Cu2PtSc (space group I4/mmm) / r2SCAN meta-GGA / total magnetic moment per atom 0.0 μ_B/atom
ScPtAl (space group Pnma) / r2SCAN, quasi-harmonic to first order / α_c (300 K, r²SCAN) 10.0 10⁻⁶/K
AlCa3Sb3 (space group Pnma) / HSE06 hybrid DFT / total magnetic moment per atom 0.0 μ_B/atom
Mn2SbTe (space group P-6m2) / r2SCAN meta-GGA (remark: the magnetic order is undecided) / maximum on-site magnetic moment 4.21 μB / saturation magnetisation μ_0M_s 0.00 T / absolute spin polarisation at the Fermi level 0.00 % / E(lowest non-FM order) − E(FM) -2 meV per magnetic atom
GeMg2P4Sn (space group I-4) / HSE06 hybrid DFT / calculated lowest direct bandgap 2.25 eV
Al2MgN4Si (space group I-42m) / a hybrid's calculation of manganese's light (HSE06 ΔSCF on r2SCAN+U's structure, scaled to measurement) / luminescence energy of divalent manganese 1.944 eV
O28RuSi8Ti7 (space group P1) / r2SCAN+U / modulus of rigidity 72 GPa / Young's modulus 189 GPa
Lu2ReC2 (space group Pnma) / r2SCAN meta-GGA / modulus of rigidity 92 GPa / Young's modulus 226 GPa
Pt2Sn3 (space group P63/mmc) / r2SCAN meta-GGA / volume per atom 22 A^3/atom; vs expt.: volume 21.08 Å³/atom (diffraction)
MgZnS2 (space group Pna21) / r2SCAN+rVV10 / modulus of rigidity 25 GPa / Young's modulus 68 GPa
chalcopyrite BCuS2 (1 1 0) surface / band alignment (HSE06, as a correction to r2SCAN+rVV10) / CBM energy above the H⁺/H₂ level at pH 7 (HSE06) 0.87 eV / depth of the valence band edge below the water oxidation level at pH 7 with the HSE06 hybrid functional 0.64 eV / lower of the HER and OER driving forces at pH 7 for the most stable facet (HSE06) 0.64 eV
AsP3Si2Zn2 (1 1 -1) surface (space group C2) / HSE06, as a correction to r2SCAN+rVV10 (remark: about 0.5 eV less on a face of like energy) / ionization potential from the HSE06 hybrid functional 5.74 eV / E_vac − E_C (HSE06) 3.87 eV
Cl7SeV3 (space group P3m1) / r2SCAN meta-GGA / maximum on-site magnetic moment 1.75 μB / saturation magnetisation μ_0M_s 0.00 T / E(lowest non-FM order) − E(FM) -3 meV per magnetic atom
CuGaInLiTe4 (space group I-4), neutral missing Te atom (v_Te), Te-rich regime / r2SCAN+rVV10 / energy of formation 2.4 eV
ordered Mg0.75Cd0.25Te (space group P-43m) / r2SCANh / calculated lowest direct bandgap 2.92 eV / volumetric mass density 4.25 g/cm^3 / energy relative to competing phases 2 meV atom⁻¹; vs expt.: Mg0.75Cd0.25Te (alloy, F-43m): band gap 2.8 eV (film)
As4Ba3In2O16 (1 1 1) surface (space group P21/c) / r2SCAN meta-GGA / surface energy γ 0.8 J m-2
CsDyTe3Zn (space group Cmcm) / r2SCAN+rVV10 (remark: 4f moments left out) / total magnetic moment per atom 0.0 μ_B/atom
NaInGe2O6 (space group C2/c) / r2SCAN meta-GGA / bulk modulus 86 GPa
O15Pb16Te (space group Cm) / HSE06+D3 / volume per atom 20 A^3/atom
NbRe (space group Cmmm), (131) surface / r2SCAN meta-GGA / WF 4.0 eV
CrMg7O48Ta16 (0 1 0) surface (space group Fmmm) / DFT (PBEsol) / surface energy γ 1.1 J m-2
B2 CoFe (space group Pm-3m) / r2SCAN meta-GGA / modulus of rigidity 118 GPa / Young's modulus 297 GPa
Pr2Ti3O8Br2 (space group Pbcn), (110) surface / r2SCAN meta-GGA (remark: 4f levels left out) / E_vac − E_VBM 6.8 eV
B6P (boron subphosphide) (space group R-3m) / r2SCAN meta-GGA / volume per atom 9 A^3/atom
ordered PbSe0.75S0.25 (space group P4/mmm) / HSE06 with spin-orbit coupling / ΔE_g (smallest vertical gap minus band gap, HSE06 with SOC) 0.00 eV / SOC-induced band gap narrowing (HSE06) 0.57 eV
ScTi (space group Pbcm) / r2SCAN+rVV10 / bulk modulus 68 GPa
C3Cs2O9Sr2 (space group I213) / r2SCAN+rVV10 / bulk modulus 49 GPa
Nd2Rh4In3 (space group Cmce), (101) surface / r2SCAN meta-GGA / surface energy γ 1.3 J m-2
O6Sn3W (space group R-3), carriers: electrons / HSE06 hybrid DFT / HSE06 electron effective mass along the lightest direction 0.88 m0 / effective mass m* of electrons along the axis of largest mass from the HSE06 hybrid functional 0.90 m0 / assured DOS mass m_d* for electrons from HSE06 1.78 m0 / electron Fermi-surface complexity factor calculated with the HSE06 hybrid functional 2.8 / assured HSE06 conduction-band complexity factor 2.8 / minimum same-k energy spacing from the lowest conduction band to the next near the conduction band minimum in HSE06 0.37 eV
Sn6SiO8 (space group F-43m) / DD-r2SCANH with spin-orbit coupling / DD-r2SCANH minimum direct gap minus fundamental gap 0.35 eV
Sc4Bi3Te (space group Cmmm), (010) surface / r2SCAN+rVV10 / surface energy γ 0.7 J m-2
L21 AlCo2V / r2SCAN meta-GGA / E_f -0.4 eV per atom